First-principles data

orthorhombic Sn2F3I (space group No. 63), +1% uniaxial strain along [100] by PBEsol -> a-axis lattice constant 4.310 Å, b-axis length 13.49 Å, c-axis lattice parameter 9.015 Å, volumetric mass density 5.341 g cm⁻³, avg. NN distance rNN 2.391 Å, minimum distance from I to its nearest neighbors 3.497 Å; vs expt.: Sn2F3I (Cmcm): a = 4.371, b = 13.502, c = 9.34 Å (diffraction, on the paper's own axes)